According to r2SCAN meta-GGA, orthorhombic CaRh$_2$O$_4$ [Pnma, orthorhombic] (temperature: 300) has a lattice thermal conductivity along the c axis at 300 K (BTE, r2SCAN) of 11.14 W m-1 K-1. According to Boltzmann equation in PET-MAD, on a structure that the potential relaxed and DFT didn't, with Co's mass set to 192.2, tetragonal Zr$_2$Co$_2$SnTe [P$\bar{4}$m2, tetragonal] (temperature: 300, mass of: Co, mass: 192.2) has a relative coherence contribution to the lattice thermal conductivity at 300 K (BTE, machine-learned potential, mass of one element modified) of 1.09 %, a 4ph share of the total scattering rate of heat-carrying phonons at 300 K (phonon BTE with an ML potential, mass substitution on one element) of 5.2 %, a κ-weighted median phonon MFP at 300 K with mass substitution on one element (Boltzmann transport, ML force field) of 24.3 nm, a κ$_L$ along a at 300 K (MLIP + BTE, one element's mass changed) of 13.09 W m-1 K-1, a b-axis lattice thermal conductivity κ$_{lat}$ at 300 K with mass substitution on one element (machine-learned interatomic potential, phonon BTE) of 13.09 W m-1 K-1 and a κ$_{lat}$,c (300 K, BTE, ML potential, mass substitution on one element) of 13.55 W m-1 K-1. At the DFT (PBEsol) level, the Ni3Sn-type Ti$_3$In(20$\bar{2}$1) surface shows an E$_{vac}$ − E$_F$ of 4.20 eV. At the HSE06 hybrid DFT level, tetragonal Hg$_2$SiP$_2$S [I$\bar{4}$m2, tetragonal] shows a calculated smallest direct gap of 0.48 eV. At the a learned potential, on a structure that the potential relaxed and DFT didn't level, Ca3H3Cl [P4/nmm] shows a MLIP-relaxed volume (no DFT relaxation) of 18.74 Å3/atom, a MLFF formation energy E$_{form}$ of the MLFF-optimised structure without DFT re-optimisation of -1.003 eV atom⁻¹ and a ML-potential decomposition energy (negative if stable, structure relaxed by the potential and not by DFT) of 24 meV atom⁻¹. According to r2SCAN+rVV10, orthorhombic MgZn$_3$Sb$_8$O$_{16}$ [C222, orthorhombic] has a theoretical density of 5.67 g/cc, an energy above the convex hull of competing phases of 0 meV atom⁻¹ and an atomisation energy per atom of 4.30 eV atom⁻¹. At the r2SCAN, from the Fermi surface level, B2 ScRu [Pm-3m] shows a mean free-carrier plasma frequency ω$_{pl}$ of 7.64 eV. At the r2SCAN meta-GGA level, the hexagonal Be$_3$AlN$_3$(10$\bar{1}$0) surface [P6$_3$/mmc, hexagonal] shows a γ$_{surf}$ of 1.65 J/m2. At the r2SCAN meta-GGA level, orthorhombic plumbous oxide shows a V/N of 20.5 Å3/atom. Experiment gives PbO (Pbcm) a volume of 19.30 Å³/atom (diffraction). According to r2SCAN meta-GGA, wurtzite magnesium monoxide [P6$_3$mc, hexagonal] has an ion-clamped dielectric constant of 2.82, a min ω$_{opt}$(Γ) of 197 cm⁻¹ and a top of the phonon spectrum at Γ with the LO–TO correction applied of 732 cm⁻¹. Experiment gives MgO (Fm-3m) an electronic permittivity of 2.95 (table mostly at 300 K). At the r2SCAN meta-GGA level, Be$_3$Al$_2$Si$_6$O$_{18}$ beryl shows a V/N of 11.7 Å3/atom. Experiment gives it a volume of 11.64 Å³/atom (diffraction). According to DFT (PBEsol), koechlinite (Bi$_2$MoO$_6$) has a bulk modulus B$_0$ of 47 GPa. According to r2SCAN+rVV10, monoclinic AuS (gold monosulfide) [P2$_1$/c, monoclinic] (temperature: 300) has a lattice thermal conductivity along the c axis at 300 K (BTE, r2SCAN) of 8.01 W m-1 K-1. According to r2SCAN meta-GGA, orthorhombic ZrSn$_2$O$_6$ [Pnnm, orthorhombic] (temperature: 300) has a lattice thermal conductivity along the c axis at 300 K (BTE, r2SCAN) of 37.56 W m-1 K-1. At the r2SCAN+rVV10 level, monoclinic Nb$_5$O$_8$F$_7$ [C2/m, monoclinic] shows a theoretical density of 3.94 g/cc, an energy above the convex hull of competing phases of 11 meV atom⁻¹, an atomisation energy per atom of 6.27 eV atom⁻¹ and a density of states at the Fermi level of 0.29 per eV per atom. At the DD-r2SCANH level, monoclinic K$_4$Pr$_2$Se$_3$S$_4$ [P2, monoclinic] (remark: 4f levels left out) shows a calculated bandgap energy of 2.18 eV. At the r2SCAN meta-GGA level, trigonal CsCu$_3$S$_2$ [P$\bar{3}$m1, trigonal] (temperature: 300) shows a highest principal lattice thermal conductivity (LTC) at 300 K from an r2SCAN phonon BTE calculation of 1.56 W m-1 K-1, a lattice contribution to the thermal conductivity at 300 K (directional average, single isotope per element, r2SCAN + BTE) of 1.42 W m-1 K-1, a four-phonon contribution to the total scattering rate of heat-carrying phonons at 300 K (BTE, r2SCAN) of 18.3 %, a phonon mean free path at which the normalized cumulative κ$_L$ reaches 0.5 (BTE with r2SCAN, T = 300 K) of 8.2 nm, a r2SCAN-BTE κ$_l$ ∥ a at 300 K of 1.56 W m-1 K-1 and a κ$_{ph}$(300 K) parallel to b from the Peierls–Boltzmann equation at the r²SCAN level of 1.56 W m-1 K-1. According to optB86b-vdW, rhombohedral K$_2$PdPt$_3$S$_6$ [R$\bar{3}$m, rhombohedral] has a formation energy per atom of -0.67 eV atom⁻¹. At the r2SCAN+rVV10 level, cubic MgPd$_3$In$_4$ [Im$\bar{3}$m, cubic] shows a shear modulus of 24 GPa and a Young's modulus of 67 GPa. According to r2SCAN meta-GGA, rhombohedral BeTe (beryllium telluride) [R3m, rhombohedral] has a V/N of 22.6 Å3/atom. According to r2SCAN, from the optical spectrum, monoclinic HfNb$_2$Te$_9$ [P2$_1$/m, monoclinic] (wavelength: 633, thickness: 10) has a free-carrier plasma energy of 4.17 eV. At the r2SCAN meta-GGA level, RuIr2ZnGa2SnGe [Pnn2] shows a magnetic moment of 0.00 μ_B/atom. At the r2SCAN+rVV10 level, orthorhombic K$_2$BeSe$_2$ [Ibam, orthorhombic] shows a magnetic moment of 0.00 μ_B/atom. According to r2SCAN+U, orthorhombic BaCu$_2$O$_4$ [Cmmm, orthorhombic] has a bulk modulus B$_0$ of 67 GPa. According to r2SCAN+U, Na6Cu3Ti2GeO12 [C2/m] (remark: without LO-TO splitting) has a highest Γ-point phonon frequency of 645 cm⁻¹. At the r2SCAN meta-GGA level, the (01-12) surface of SrHfS3 [R-3] shows a γ$_{surf}$ of 0.45 J/m2. According to the bands' velocities (r2SCAN, with PBEsol's spin-orbit correction), cubic MgRhTe [F$\bar{4}$3m, cubic] (spin-orbit: if heavy) has a Drude plasma energy at the r2SCAN level, with any correction for the spin-orbit interaction of 5.01 eV. At the r2SCAN meta-GGA level, hexagonal ScZrTiB$_6$ [P$\bar{6}$m2, hexagonal] shows a shear modulus of 237 GPa and a Young's modulus of 530 GPa. At the r2SCAN meta-GGA level, monoclinic Ti$_{10}$O$_{13}$N$_3$ [Cm, monoclinic] shows a formation energy per atom of -2.94 eV atom⁻¹. At the r2SCAN meta-GGA level, orthorhombic CoIr$_2$Sn$_3$ [Amm2, orthorhombic] shows a magnetic moment of 0.00 μ_B/atom. According to r2SCAN meta-GGA, Ag2CdSnS4 [Pc] has a bulk modulus B$_0$ of 56 GPa. According to r2SCAN+rVV10, tetragonal Pb$_4$MgTeSe$_4$ [I4/m, tetragonal] has a formation energy per atom of -0.74 eV atom⁻¹.